DFT results

We ran r2SCAN on La2Zn7Ga [P-4m2] and found that its cell parameter a is 4.344 angstrom and its cell length c is 10.27 angstrom. When a neutral lanthanum-site vacancy (8-fold site) in triclinic La3Au8Al3 [#2] (28 atoms per supercell) is calculated with HSE06, the average DOS within approximately ±0.4 eV of the Fermi level is 0.411 states/eV per atom. We ran DD-RSH-CAM on tetragonal Sn2TiO4 [#135] and found that its calculated max. energy gap near E_F is 2.328 eV and its calculated HOMO-LUMO energy gap ΔE_HL is 2.328 eV. In experiments on it, the band gap is 1.5 eV (powder, surface photovoltage spectroscopy). We ran HSE06 on a neutral Pt vacancy in ScPt2Ag [I4/mmm] (32-atom cell, from the pure elements) (remark: doubtful: it includes the strain energy of another functional's geometry) and found that its energy of formation is 2.3 eV.